DFT results

1. Ga$_{3}$Al$_{2}$InN$_{3}$P$_{3}$ [P31m], biaxial ε$_{∥}$ = +1.5%, (11-20) plane: DFT-PBE atomic volume 16.6 A^3/atom
2. TaWSi$_{4}$ [C2/m]: CHGNet 0.3.0 (machine-learned potential) atomic volume 14.2 A^3/atom
3. Na2S [P63/mmc], at 4 GPa: DFT (LDA) atomic volume 17.3 A^3/atom [measured: Na2S (Fm-3m) at ambient pressure: volume 23.39 Å³/atom (diffraction)]
4. W$_{7}$Mo [C2/m], biaxial ε$_{∥}$ = +1.2%, (001) plane: DFT (r2SCAN) atomic volume 16.1 A^3/atom
5. TiTaW$_{2}$Mo$_{4}$ [R-3m]: DFT-PBEsol atomic volume 15.6 A^3/atom
6. TiSn2PtSe8 [C2/m]: MACE-MPA-0 (machine-learned potential) atomic volume 25.9 A^3/atom
7. inverse perovskite La$_{3}$InN, P = 1 GPa: DFT (r2SCAN) atomic volume 26.7 A^3/atom [measured: La3InN (Pm-3m) at ambient pressure: volume 26.96 Å³/atom (diffraction)]
8. MnFeNi$_{2}$P$_{2}$ [Pmn2$_{1}$]: PET-OMat-S (machine-learned potential) atomic volume 11.2 A^3/atom
9. SnSi$_{2}$N$_{4}$ [P2$_{1}$/m]: DFT (r2SCAN) atomic volume 12.3 A^3/atom
10. Li2PdC2 [P-3m1]: PET-OMat-S (machine-learned potential) atomic volume 13.2 A^3/atom
11. TaV₂MoCN₃ [#156], (0001) plane strained biaxially by +1.2%: MACE-MPA-0 (machine-learned potential) atomic volume 10.0 A^3/atom
12. KLiNb$_{2}$O$_{6}$ [R3]: WC atomic volume 12.3 A^3/atom
13. Al$_{3}$NbC$_{4}$ [Cmmm]: DFT (r2SCAN) atomic volume 10.1 A^3/atom
14. NaZnSb [P4/nmm]: MACE-MPA-0 (machine-learned potential) atomic volume 25.3 A^3/atom [measured: volume 24.61 Å³/atom (diffraction)]
15. PbFCl-type BaFBr, -1.2% axial strain in the [110] direction: DFT-PBEsol atomic volume 24.3 A^3/atom [measured: unstrained BaFBr (P4/nmm): volume 25.20 Å³/atom (diffraction)]
16. CdSnO$_{2}$ [P4/nmm], P = 0.5 GPa: r2SCAN+D3(BJ) atomic volume 15.7 A^3/atom
17. PbBaZr2O6 [P4/mmm], +1% uniaxial strain along [100]: DFT-PBE atomic volume 15.0 A^3/atom
18. CaLaSn2O6 [R32]: SevenNet-l3i5 (machine-learned potential) atomic volume 14.2 A^3/atom
19. EuCu$_{4}$Ga$_{8}$ [Fmmm]: PBE+U atomic volume 16.4 A^3/atom
20. Zr$_{2}$CSi [Pmmn]: DFT-PBE atomic volume 16.3 A^3/atom
21. Ta$_{2}$RuCo [P4/mmm]: DFT (r2SCAN) (remark: not the ground state; doubtful) atomic volume 15.1 A^3/atom
22. HfPdSi$_{4}$ [Amm2], P = 4 GPa: PET-OMat-S (machine-learned potential) atomic volume 15.0 A^3/atom
23. zirconium(III) chloride (ZrCl$_{3}$) [P6$_{3}$/mcm], biaxial ε$_{∥}$ = -3.6%, (10-10) plane: PBE+D3(BJ) atomic volume 24.4 A^3/atom [measured: unstrained ZrCl3 (C2/m): volume 40.84 Å³/atom (diffraction)]
24. MgAg4Cd2Sn [R-3m]: DFT-PBE atomic volume 20.0 A^3/atom